{"compound": "BeCdO2", "space_group": "P-4m2, #115", "method": "N12", "volume [Å³ per atom]": 10.6}
{"compound": "Si3C", "space_group": "P-3m1, #164", "system": "uniaxial strain ∥ [11-20]: +1%", "method": "HSE12s", "volume [Å³ per atom]": 14.6}
{"compound": "PdPbS4", "space_group": "C2/m", "method": "r2SCAN+rVV10", "volume [Å³ per atom]": 21.1}
{"compound": "FrLiHgSe2", "space_group": "I-4m2, #119", "method": "DFT-PBEsol", "volume [Å³ per atom]": 28.1}
{"compound": "In4N2PAs", "space_group": "I-42m, #121", "method": "DFT-r2SCAN", "volume [Å³ per atom]": 20.8}
{"compound": "MgHfNiZn", "space_group": "F-43m, #216", "method": "DFT-PBEsol", "volume [Å³ per atom]": 15.5}
{"compound": "WTlOI2Br2", "space_group": "C2/m, #12", "method": "r2SCAN+rVV10", "volume [Å³ per atom]": 28.5}
{"compound": "NaZr2BiTe2", "space_group": "R-3m, #166", "method": "DFT-HSE06", "volume [Å³ per atom]": 27.8}
{"compound": "AsF3", "space_group": "Pna21, #33", "system": "under an applied pressure of 1.5 GPa", "method": "PBEsol+D3", "volume [Å³ per atom]": 13.0}
{"compound": "LiGaSSe", "space_group": "I212121, #24", "method": "DFT (LDA)", "volume [Å³ per atom]": 20.7}
{"compound": "Nb5As2P3", "space_group": "P-6m2, #187", "method": "DFT-r2SCAN", "volume [Å³ per atom]": 16.6}
{"compound": "Ge", "space_group": "P43212, #96", "system": "-1.5% (001) biaxial strain", "method": "GFN1-xTB (tight binding)", "volume [Å³ per atom]": 22.0, "observed": "unstrained Ge (P43212): volume = 20.45 Å³/atom (diffraction)"}
{"compound": "GaSb", "method": "DFT-PBEsol", "volume [Å³ per atom]": 28.5}
{"compound": "FeN", "space_group": "I4/mmm, #139", "method": "HSE03", "volume [Å³ per atom]": 9.5, "observed": "FeN (F-43m): volume = 9.99 Å³/atom (diffraction)"}
{"compound": "Gd2MnFe2", "space_group": "Immm, #71", "system": "under an applied pressure of 7.5 GPa", "method": "DFT-PBEsol", "volume [Å³ per atom]": 16.0}
{"compound": "Pb4SnS3Se2", "space_group": "Imm2, #44", "method": "DFT-r2SCAN", "volume [Å³ per atom]": 27.4}